First-principles data

Within DFT (PBEsol), Ga6IrCa in No. 123 is found to have a density of states within about 0.2 eV of the Fermi level of 0.340 states/eV per atom. Al3RhMg2 in No. 166 (pressure: 15 GPa) was studied in WC, where its density of states within about 0.2 eV of the Fermi level equals 0.302 states/eV per atom. Within DFT (PBEsol), PtPdNiGa in Pmmm is found to have a density of states within about 0.2 eV of the Fermi level of 0.897 states/eV per atom, a mean Fermi velocity of 2.745 10⁵ m/s, a spin polarisation near the Fermi level of -24.67 % and a largest spin moment on one atom of 0.378 μB. AgPdRhZr in No. 47 was studied in WC, where its density of states within about 0.2 eV of the Fermi level equals 0.209 states/eV per atom and its mean Fermi velocity equals 3.984 10⁵ m/s. Within optB86b-vdW, Pb2Zr3HfAs2 in No. 156 (lattice parameters set to HfZr3Sb2As2 values) is found to have a density of states within about 0.2 eV of the Fermi level of 0.789 states/eV per atom. RuGeO4 in No. 65 (lattice parameters set to RuWO4 values) was studied in DFT (PBEsol), where its density of states within about 0.2 eV of the Fermi level equals 0.564 states/eV per atom. RuCo4Al5 in P4/mmm was studied in AM05, where its density of states within about 0.2 eV of the Fermi level equals 0.384 states/eV per atom. NbTi2Te4 in No. 12 ((001) biaxial strain, ε = +2.25%) was studied in DFT (PBEsol), where its density of states within about 0.2 eV of the Fermi level equals 0.852 states/eV per atom, its spin polarisation near the Fermi level equals 3.66 %, its largest spin moment on one atom equals 0.367 μB, its energy relative to the unstrained cell equals 8.755 meV/atom and its mean in-plane stress, positive in tension equals 2.889 GPa. CuAuPd6 in No. 123 (uniaxial strain ε = +1.2% along [001]) was studied in r²SCAN+SOC (remark: doubtful), where its density of states within about 0.2 eV of the Fermi level equals 1.013 states/eV per atom. Within hybrid DFT (HSE06), Pb6CoLa in No. 123 is found to have a density of states within about 0.2 eV of the Fermi level of 0.566 states/eV per atom, an elastic constant C11 of 43.61 GPa, an elastic constant C12 of 61.42 GPa, an elastic constant C13 of 40.80 GPa, an elastic constant C33 of 85.16 GPa and an elastic constant C44 of 0.24 GPa. Within DFT (PBEsol), Ta in No. 225 is found to have a density of states within about 0.2 eV of the Fermi level of 1.204 states/eV per atom, a mean Fermi velocity of 5.740 10⁵ m/s and an energy relative to the Pm-3n structure of 224.7 meV/atom. Within DFT (PBEsol), CuPtO3 in R-3 is found to have a density of states within about 0.2 eV of the Fermi level of 0.775 states/eV per atom. NiCo2Fe in No. 123 (lattice parameters set to WCo2Ni values) was studied in PBEsol+SOC, where its density of states within about 0.2 eV of the Fermi level equals 0.981 states/eV per atom, its largest spin moment on one atom equals 2.670 μB and its largest orbital moment on one atom, in size equals 0.082 μB. Ga2Ir3Ta in No. 123 (pressure: 5 GPa) was studied in DFT (r2SCAN), where its density of states within about 0.2 eV of the Fermi level equals 0.252 states/eV per atom, its shear modulus (Hill average) equals 128.1 GPa, its Young's modulus (Hill average) equals 335.1 GPa, its elastic constant C12 equals 168.4 GPa, its elastic constant C13 equals 219.7 GPa and its elastic constant C33 equals 425.3 GPa. Within hybrid DFT (HSE06), full-Heusler Co2MnGe ((001) biaxial strain, ε = +1.5%) is found to have a density of states within about 0.2 eV of the Fermi level of 0.455 states/eV per atom, a spin polarisation near the Fermi level of -34.11 %, a largest spin moment on one atom of 3.743 μB, an energy relative to the unstrained cell of 0.239 meV/atom and a mean in-plane stress, positive in tension of -0.426 GPa. In the lab, unstrained Co2MnGe (Fm-3m) shows an ordered moment of 3.25 μB (for Mn, XMCD). Within BEEF-vdW, V2Pt3 in Immm (at 1.5 GPa) is found to have a density of states within about 0.2 eV of the Fermi level of 0.896 states/eV per atom.